Computed values

monoclinic HfMnAu4 [C2/m]
functional: SevenNet-l3i5 (machine-learned potential)
remark: without LO-TO splitting
highest zone-center phonon frequency: 175 cm-1

scheelite-type ScVO4 [I41/a]
functional: GGA-PBEsol
remark: without LO-TO splitting
highest zone-center phonon frequency: 822 cm-1
observed: highest zone-centre phonon = 826.1 cm⁻¹ (powder, Raman)

trigonal TiPtS2Se2 [P-3m1]
functional: HSE06+D3(BJ)
remark: without LO-TO splitting
highest zone-center phonon frequency: 376 cm-1

Li2SnO3 [Cmmm], +1.2% uniaxial strain along [100]
functional: PET-OMat-S (machine-learned potential)
remark: without LO-TO splitting
highest zone-center phonon frequency: 596 cm-1